DFT results

PBE predicts that ordered Hf₀.₄Ti₀.₆N in #166 (biaxial ε∥ = +2%, (0001) plane) has an a-axis length of 3.161 angstrom, a c lattice constant of 37.16 angstrom, a theoretical density of 8.838 g/cm^3, an average nearest-neighbor distance ⟨dNN⟩ of 2.196 angstrom, a d_min(Ti–first shell) of 2.166 angstrom and a longest Ti–neighbour distance in the first coordination sphere of 2.202 angstrom.
LDA predicts that AlGa₃P₃Sb in #156 (remark: doubtful) has a modulus of rigidity (Hill average) of 16.73 GPa, an isotropic Young's modulus in the Voigt–Reuss–Hill (VRH) scheme of 46.69 GPa, an elastic stiffness c11 of 94.95 GPa, an elastic stiffness c12 of 87.18 GPa, an elastic stiffness c13 of 33.54 GPa and an elastic stiffness c33 of 169.8 GPa.
PBE+D3(BJ) gives ordered InSe₀.₅S₀.₅ in #6 (ordered, space group Pm, 56% unlike pairs) an a-axis length of 6.849 angstrom, a b lattice parameter of 3.955 angstrom, a c lattice constant of 16.62 angstrom, a theoretical density of 5.079 g/cm^3 and an average nearest-neighbor distance ⟨dNN⟩ of 2.570 angstrom.
PET-OMAD-S (machine-learned potential) gives Al₅In₂ in #12 (biaxial ε∥ = -1%, (100) plane) a cell volume per atom of 19.1 A^3/atom.
revPBE+D3(BJ) gives CdZn3S4 in P3m1 (+2.25% shear strain between [0001] and [11-20]) a conduction-band effective mass of 0.17 m₀.
r²SCAN gives V4P in Pm-3m (remark: doubtful: it includes the strain energy of another functional's geometry) a formation energy from the elements of 0.37 eV per atom.
MACE-MPA-0 (machine-learned potential) predicts that Te₂MoO₉ in #65 (pressure: 5 GPa) has a cell volume per atom of 14.6 A^3/atom.
PBEsol predicts that In₂ScYN₄ in #8 has a hole effective mass (harmonic mean over directions) of 0.559 m₀.
PBE gives FeMnSb₂O₆ in #8 a cell volume per atom of 13.6 A^3/atom.
LDA gives HfGe₂SiO₈ in #44 (pressure: 4 GPa) a calculated energy gap of 2.38 eV.
PET-OMat-S (machine-learned potential) gives EuSi₆ in #63 a formation energy from the elements of -0.10 eV per atom.
PBE+D3(BJ) gives BiSbSe₂I₂ in #31 a longest Sb–neighbour distance in the first coordination sphere of 2.784 angstrom.
HSEsol predicts that a sheet of SnPtSe4 has a calculated energy gap of 1.52 eV.
PBE gives Ge₂SnN₄ in #160 a formation energy from the elements of 0.19 eV per atom.
In experiments on LaNbO4 (monoclinic fergusonite, C2/c), the band gap is 4.35 eV (powder, UV-vis diffuse reflectance). GW (G0W0 from PBE) gives LaNbO4 in P-4m2 a calculated energy gap of 2.30 eV.
PBEsol predicts that spinel Hf₃N₄ has a lowest zone-center optical phonon frequency (negative if imaginary) of 63.30 cm⁻¹.